At the PBEsol+SOC level, Nd3FeSn (Pm-3m) (on the lattice of Sc3FeSn) shows a density of states within about 0.2 eV of the Fermi level of 3.502 states/eV per atom, a largest spin moment on one atom of 2.964 μB and a largest orbital moment on one atom, in size of 2.581 μB. At the r2SCAN+D3(BJ) level, Mo2W2S7Te (P3m1) (+1.6% uniaxial strain along [11-20]) (remark: doubtful: the gap is so narrow that the bands may be inverted) shows a hole mass (harmonic mean over directions) of 1.063 m_e. At the rev-vdW-DF2 level, WMoAs2Br2 (P3m1) shows a volume of 20.4 Å³/atom. According to vdW-DF-C09, silver aluminate (Pna21) has a calculated band gap of 0.78 eV. Measurements on AgAlO2 (Pna21) find a band gap of 2.95 eV (powder). At the PET-OMat-S (machine-learned potential) level, Ni3GeTe4 (I-42m) shows a lowest optical phonon at the zone centre (negative if imaginary) of 52.25 cm⁻¹. At the WC level, CdPb3Se4 (I-42m) (remark: doubtful: it includes the strain energy of another functional's geometry) shows a formation energy of -0.31 eV/atom. At the HSE06 level, Mn3Si (P63/mmc) (spins 120° order) shows a density of states within about 0.2 eV of the Fermi level of 0.177 states/eV per atom and a largest spin moment on one atom of 3.221 μB. When Mn3Si (DO3, Fm-3m) is measured, the ordered moment is 0.19 μB (for Mn, A,C site). At the SevenNet-0 (machine-learned potential) level, B2 WMo (Pm-3m) (+2% biaxial strain in the (001) plane) shows an energy relative to the unstrained cell of 9.778 meV/atom and a mean in-plane stress, positive in tension of 4.963 GPa. According to r2SCAN, Hf4NbGa3 (I4/mmm) has a volume of 18.4 Å³/atom. According to PBEsol, Sr2CrNbO6 (C2/m) (spins alternating (001) planes) has a volume of 12.0 Å³/atom. According to PBEsol, Sr3IrC3P2N (Pm) has an elastic Debye temperature of 235.8 K. At the mTASK level, magnesium sesquicarbide (Pnnm) shows a mean electron effective mass of 0.47 m_e. At the LDA level, ordered ZnS0.25Se0.75 (Amm2) (-1.5% uniaxial strain along [010]) shows a calculated smallest direct gap of 1.145 eV. At the r2SCAN level, Sb2SeO6 (Ccce) shows a volume of 13.1 Å³/atom. According to LDA, RbLiAuBr4 (Pmmm) has a formation energy of -1.26 eV/atom. According to SevenNet-l3i5 (machine-learned potential), WPb3S4Se4 (R3m) (remark: doubtful: it relaxed to a cell whose proportions differ from the given one's by over 8%) has a formation energy of -0.28 eV/atom. At the HSE06 level, Y3Cd2Al7 (R-3m) shows a density of states within about 0.4 eV of the Fermi level of 0.278 states/eV per atom. According to r2SCAN, NiCuIr (Imma) (at 4.5 GPa) has a net magnetic moment of 0.51 μB/atom. According to PBEsol, Ba2ScNbO6 (Amm2) (-4.5% biaxial strain in the (010) plane) (remark: doubtful) has a static dielectric constant of 34.2. When unstrained Ba2ScNbO6 (phase not stated) is measured, the static permittivity is 35.7 (ceramic, microwave). According to LDA, MnRh2S4 (Fd-3m) has a mean electron effective mass of 0.41 m_e. At the r2SCAN level, NpGe3 (P4/mmm) shows a net magnetic moment of 0.00 μB/atom. At the r2SCAN level, Ag3AuCd2O8 (P-1) (-1.2% biaxial strain in the (010) plane) shows a lattice constant a of 5.829 Å, a lattice constant b of 5.937 Å, a lattice constant c of 6.432 Å, a density of 8.375 g/cm³, a mean distance to the nearest neighbour of 2.051 Å and a shortest distance from Ag to its first shell of neighbours of 1.996 Å. According to LDA, BaMnNiAs2 (I-4m2) (spins parallel) (remark: doubtful) has a volume of 18.6 Å³/atom. According to PET-OMat-S (machine-learned potential), YIrH6 (R-3m) has an elastic constant C44 of 23.79 GPa, a Poisson's ratio (Hill average) of 0.288, a longitudinal speed of sound in a polycrystal of 4.177 km/s, a transverse speed of sound in a polycrystal of 2.280 km/s and an elastic Debye temperature of 371.9 K.